DFT results

| Formula | Space group | System | Method | Remark | Top optical phonon [cm-1] | experimental value |
|---|---|---|---|---|---|---|
| ZnScGaSe3Te | P1 | - | SevenNet-l3i5 (machine-learned potential) | without LO-TO splitting | 244 | - |
| InGa2Al2Sb5 | I-4m2 | - | r2SCAN meta-GGA | without LO-TO splitting | 333 | - |
| ZrAgGa2 | P4/mmm | - | DFT (PBEsol) | without LO-TO splitting | 224 | - |
| β1-Ni3Si | - | ε_[110] = +2%, uniaxial | HSE03 | without LO-TO splitting | 330 | - |
| Sc2AuGa3 | P3m1 | - | DFT (PBEsol) | without LO-TO splitting | 248 | - |
| RhPt5 | Cmmm | -1.5% equibiaxial strain in (010) | r2SCAN meta-GGA | without LO-TO splitting | 207 | - |
| Hf2TiRu3Fe3Sn3 | Imm2 | - | DFT (PBEsol) | without LO-TO splitting | 255 | - |
| CsK2BiF6 | R3 | under 1.5 GPa | DFT (PBEsol) | without LO-TO splitting | 424 | - |
| Ag2CuMg | Pmm2 | - | r2SCAN meta-GGA | without LO-TO splitting | 255 | - |
| Mg3Sc2Os | P4/mmm | - | AM05 | without LO-TO splitting | 309 | - |
| ZrPtS3Te | P3m1 | +1% equibiaxial strain in (0001) | rVV10 | without LO-TO splitting | 295 | - |
| ordered ZnS0.2Se0.8 | I-4m2 | - | PET-MAD-S 1.6 (machine-learned potential) | without LO-TO splitting | 296 | - |
| Cu3P | P6322 | - | r2SCAN meta-GGA | without LO-TO splitting | 353 | - |
| NaScTe2 | P63/mmc | - | DFT-LDA | without LO-TO splitting | 257 | - |
| AlSb | P42/mnm | - | PET-OMat-S (machine-learned potential) | without LO-TO splitting | 320 | AlSb (F-43m): highest zone-centre phonon = 319 cm⁻¹ (infrared reststrahlen reflectivity) |
| chalcopyrite-type CuPN2 | - | - | DFT-LDA | without LO-TO splitting | 991 | - |